At the DD-RSH-CAM level, CsRb2KH4 (#123) (ε_biax = -3% in the (001) plane) shows a calculated smallest direct gap of 4.853 eV. At the HSE12s+SOC level, hcp indium (#194) shows a volume of 26.8 Å³ per atom. Measurements on In (I4/mmm) find a volume of 26.14 Å³/atom (diffraction).